Q: What does GGA-PBEsol give for Cu₃Ag₂ (space group R-3m) (+2.25% shear strain between [1-100] and [0001])?
A: The DOS within ~0.2 eV of E_F is 0.283 states/eV per atom, the energy difference ΔE with respect to the unstrained lattice is 0.826 meV atom⁻¹ and the shear component of the stress tensor is 0.778 GPa.

Q: What does DFT-LDA give for FePt (space group Pm-3m) (remark: not the ground state)?
A: The DOS within ~0.2 eV of E_F is 1.528 states/eV per atom, the mean Fermi velocity ⟨v_F⟩ is 2.905 10⁵ m/s, the spin polarization near E_F is -80.83 % and the largest local magnetic moment (spin contribution) is 2.850 Bohr magnetons.
When FePt (P4/mmm) is measured, the ordered moment is 2.8 μB (for Fe).

Q: What does GGA-PBE give for Ti₂NbSi₆ (space group C222)?
A: The DOS within ~0.2 eV of E_F is 0.310 states/eV per atom.

Task: estimate the GGA-PBE result for In₄AuPt (space group R-3m).
Answer: DOS within ~0.2 eV of E_F 0.344 states/eV per atom

Q: What does BLYP give for Al₂CuNi (space group P4mm) (on the lattice of PtCuAl2)?
A: The DOS within ~0.2 eV of E_F is 0.484 states/eV per atom and the mean Fermi velocity ⟨v_F⟩ is 6.754 10⁵ m/s.

Q: What does GGA-PBE give for Sc3CoC4 (space group Immm)?
A: The DOS within ~0.2 eV of E_F is 0.384 states/eV per atom.

Q: What does AM05 give for Al₄CoIr (space group Cmmm) (+1.5% uniaxial strain along [100])?
A: The DOS within ~0.2 eV of E_F is 0.425 states/eV per atom.

Q: What does r2SCAN+SOC give for NbYSe₂Te₂ (space group P-6m2)?
A: The DOS within ~0.2 eV of E_F is 0.889 states/eV per atom.

Task: estimate the GGA-PBE result for Mn3RhN (space group Pm-3m) (remark: doubtful).
Answer: DOS within ~0.2 eV of E_F 1.347 states/eV per atom

Q: What does GGA-PBEsol give for OsMgCa₂O₆ (space group Fm-3m) (on the lattice of Sr2MgOsO6)?
A: The DOS within ~0.2 eV of E_F is 0.411 states/eV per atom, the spin polarization near E_F is 41.85 % and the largest local magnetic moment (spin contribution) is 1.124 Bohr magnetons.

Q: What does DFT-LDA give for MoSSe (space group P3m1) (on the lattice of HfSSe) (remark: doubtful)?
A: The DOS within ~0.2 eV of E_F is 0.625 states/eV per atom.

Q: What does GGA-PBE give for MnAs (space group Fm-3m)?
A: The DOS within ~0.2 eV of E_F is 0.617 states/eV per atom, the mean Fermi velocity ⟨v_F⟩ is 6.336 10⁵ m/s, the spin polarization near E_F is -11.06 % and the largest local magnetic moment (spin contribution) is 3.336 Bohr magnetons.
In the lab, MnAs (P63/mmc) shows an ordered moment of 3.3 μB (for Mn, 4 K, neutron diffraction).

Task: estimate the DFT-LDA result for a sheet of CuO (remark: doubtful: a missing or small moment may come from starting with too little spin, or none).
Answer: DOS within ~0.2 eV of E_F 0.456 states/eV per atom

Task: estimate the PBE+D4 result for CuSr₂O₂Br₂ (space group I4/mmm).
Answer: DOS within ~0.2 eV of E_F 0.134 states/eV per atom

Q: What does r2SCAN meta-GGA give for Au (space group Im-3m)?
A: The DOS within ~0.2 eV of E_F is 0.272 states/eV per atom, the mean Fermi velocity ⟨v_F⟩ is 14.63 10⁵ m/s, the single-crystal elastic constant C11 is 143.6 GPa, the single-crystal elastic constant C12 is 153.5 GPa and the single-crystal elastic constant C44 is 54.63 GPa.

Q: What does DFT-LDA give for Nb₅Te₄ (space group I4/m) (on the lattice of Nb5Se4)?
A: The DOS within ~0.2 eV of E_F is 0.581 states/eV per atom.

Q: What does rev-vdW-DF2 give for Ge2SiC (space group P3m1) (at 1 GPa)?
A: The DOS within ~0.2 eV of E_F is 0.419 states/eV per atom and the mean Fermi velocity ⟨v_F⟩ is 6.186 10⁵ m/s.

Task: estimate the r2SCAN meta-GGA result for bismuth monotelluride (BiTe) (space group R-3m) (+1% biaxial strain in the (0001) plane).
Answer: DOS within ~0.2 eV of E_F 0.637 states/eV per atom

Task: estimate the DFT-LDA result for Pb₃Sr (space group Pm-3m) (remark: doubtful).
Answer: DOS within ~0.2 eV of E_F 0.455 states/eV per atom and mean Fermi velocity ⟨v_F⟩ 4.628 10⁵ m/s

Task: estimate the r2SCAN+rVV10 result for ReMoSe₄ (space group P-6m2) (at 1.5 GPa).
Answer: DOS within ~0.2 eV of E_F 0.588 states/eV per atom

Task: estimate the r2SCAN meta-GGA result for AlFe₂B₂ MAB phase (+1.6% biaxial strain in the (001) plane).
Answer: DOS within ~0.2 eV of E_F 0.160 states/eV per atom, spin polarization near E_F 47.82 % and largest local magnetic moment (spin contribution) 1.610 Bohr magnetons
In the lab, unstrained AlFe2B2 (orthorhombic AlFe2B2 type, Cmmm) shows an ordered moment of 1 μB (powder, for Fe, magnetometry).

Q: What does PBE+D3(BJ) give for orthorhombic arsenic?
A: The DOS within ~0.2 eV of E_F is 0.077 states/eV per atom, the polycrystalline shear modulus in the Voigt-Reuss-Hill approximation is 21.11 GPa, the Young's modulus E in the Hill approximation is 53.15 GPa and the Poisson's ratio (Hill) is 0.259.
When As (R-3m) is measured, the Young's modulus is 75.8 GPa.

Task: estimate the GGA-PBEsol result for AlNiCo (space group I4mm).
Answer: DOS within ~0.2 eV of E_F 1.358 states/eV per atom, mean Fermi velocity ⟨v_F⟩ 1.893 10⁵ m/s, spin polarization near E_F -54.81 % and largest local magnetic moment (spin contribution) 0.613 Bohr magnetons

Q: What does r2SCAN+rVV10 give for NbSiCSn (space group R3m)?
A: The DOS within ~0.2 eV of E_F is 0.632 states/eV per atom.